DFT results

## Hf₂VAu in P4/mmm, #123
DFT (PBEsol) results
lowest zone-center optical phonon frequency (negative if imaginary): 96.87 1/cm
e-ph resistivity at room temperature (I ∥ ab): 32.27 uOhm cm
c-axis ρe-ph at room temperature: 45.67 uOhm cm
total EPC strength λ: 0.684
300 K electron mean free path: 2.701 nm

## B1 zirconium(IV) carbide, +1% uniaxial strain along [111]
rev-vdW-DF2 results
remark: without LO-TO splitting
highest optical phonon frequency at Γ: 427 1/cm
observed: unstrained ZrC (Fm-3m): zone-centre TO phonon = 13 THz (zone-centre optical mode, TO and LO not distinguished)

## HfCrPt₄ in Pmmm, #47
PET-OMat-S (machine-learned potential) results
remark: not the ground state
K0: 211 GPa

## Nb₂PtAl₃ in Cmmm, #65
BEEF-vdW results
mean atomic volume: 16 A^3/atom

## Mg₃Zn₂S₃Se₂ in R3m, #160
hybrid DFT (HSE06) results
computed Eg: 3.1 eV

## GaAl₂As₂Sb in P3m1, #156
sX-LDA results
conduction-band effective mass: 0.09 m_0

## ordered Ga₀.₂₅Al₀.₇₅N in Cm, #8, -1.5% biaxial strain in the (001) plane
DFT (r2SCAN) results
mean atomic volume: 10 A^3/atom

## Ir₂As₂TeSe in P2₁, #4
TPSS results
reciprocal of the direction-averaged inverse hole effective mass: 0.381 m_0

## In₄Sb₃Bi in P-43m, #215
PBEsol+D3 results
lowest zone-center optical phonon frequency (negative if imaginary): 28.53 1/cm

## CdZn₃Se₂Te₂ in Cm, #8, +2.4% biaxial strain in the (001) plane
DFT (r2SCAN) results
mean atomic volume: 28 A^3/atom

## Al₂WO₆ in P-31m, #162, -2.4% biaxial strain in the (0001) plane
DFT (PBEsol) results
mean atomic volume: 9 A^3/atom

## beta-elemental tin, +1% uniaxial strain along [001], other dimensions held
DFT (LDA) results
electronic DOS in a window of about ±0.2 eV centered on the Fermi energy: 0.494 states/eV per atom
average Fermi velocity: 12.21 10⁵ m/s
E_strained − E_unstrained: 0.690 meV atom⁻¹
uniaxial tensile stress (negative in compression): 0.974 GPa

## Ni3AgN in Pm-3m, +1.5% biaxial strain in the (001) plane
DFT (r2SCAN) results
electronic DOS in a window of about ±0.2 eV centered on the Fermi energy: 0.707 states/eV per atom
electron spin polarization in an energy window around EF: -53.48 %
maximum site-projected spin moment: 0.410 μ_B
E_strained − E_unstrained: 4.905 meV atom⁻¹
mean in-plane stress (negative in compression): 4.630 GPa

## BaMgAl₃ in I-4m2, #119
DFT (PBEsol) results
electronic DOS in a window of about ±0.2 eV centered on the Fermi energy: 0.358 states/eV per atom
shear modulus (VRH average): 35.74 GPa
Hill Young's modulus EH: 86.11 GPa
elastic stiffness constant C11: 82.44 GPa
elastic stiffness constant C12: 27.43 GPa
elastic stiffness constant C13: 32.52 GPa

## MgZr4Zn in P4/mmm
hybrid DFT (HSE06) results
remark: without LO-TO splitting
highest optical phonon frequency at Γ: 226 1/cm

## ordered Mg₀.₅Zn₀.₅Se in R3m, #160, -3.6% biaxial strain in the (0001) plane
WC results
computed Eg: 1.6 eV

## AgCdHgGaTe₄ in I-4, #82
DFT (r2SCAN) results
mean atomic volume: 33 A^3/atom

## Mg₂Ta₂O₇ in C2/m, #12
DFT (PBEsol) results
aggregate shear-wave velocity VS: 2.358 km s⁻¹
θD from elastic constants: 331.7 K

## AlIn₃S₂Se₄ in P1, #1
DFT (r2SCAN) results
reciprocal of the direction-averaged inverse hole effective mass: 0.699 m_0
Γ-point frequency of the computational cell's topmost phonon branch: 478.7 1/cm
mixing energy relative to Al₂SSe₂ and In₂SSe₂ in the Cc structure: 2.243 meV atom⁻¹

## GeSiCSn in P3m1, at 5 GPa
DFT (r2SCAN) results
electronic DOS in a window of about ±0.2 eV centered on the Fermi energy: 0.031 states/eV per atom

## SrO (strontium monoxide) in P4₂/mnm, #136
B3LYP results
computed Eg: 4.0 eV
observed: SrO (Fm-3m): band gap = 5.8 eV

## Tl3NbO4 in Imm2
DFT (PBEsol) results
lowest zone-center optical phonon frequency (negative if imaginary): 20.40 1/cm
direction-averaged optical dielectric constant: 5.284
long-wavelength refractive index n∞ averaged over polarisation directions: 2.299

## Be₂Zn₃CdSe₄Te₂ in P1, #1
hybrid DFT (HSE06) results
mean atomic volume: 24 A^3/atom

## GaAsO₄ (gallium(III) arsenate) in I4₁/amd, #141
DFT (PBEsol) results
reciprocal of the direction-averaged inverse hole effective mass: 2.150 m_0

## ZnSiN₂ (zinc silicon nitride) in I-42d, #122, at 2.5 GPa
DFT (PBEsol) results
computed Eg: 3.2 eV

## Pt2CuAl in I4/mmm
DFT (PBEsol) results
mean atomic volume: 14 A^3/atom

## Rb₄HCl₂Br in P2/m, #10, +0.5% uniaxial strain along [100]
GW (G₀W₀@HSE06) results
computed lowest direct band-gap energy E_dir: 6.526 eV

## La₄Cu₂AuGe in Pmm2, #25
DFT (PBEsol) results
mean atomic volume: 25 A^3/atom

## Zr₄Mo₄Al₃Ga in Amm2, #38, +2.4% biaxial strain in the (001) plane, other dimensions held
DFT (r2SCAN) results
lowest zone-center optical phonon frequency (negative if imaginary): 36.69 1/cm

## GeS₂ (germanium disulphide) in Fdd2, #43
HSE12s results
mean atomic volume: 29 A^3/atom
observed: volume = 24.82 Å³/atom (diffraction)

## BeHgS2 in P-4m2, -2.25% uniaxial strain along [001]
hybrid DFT (HSE06) results
computed lowest direct band-gap energy E_dir: 2.057 eV

## Mn4Fe3Ni in Fmm2
DFT (PBEsol) results
formation energy: 0.0 eV per atom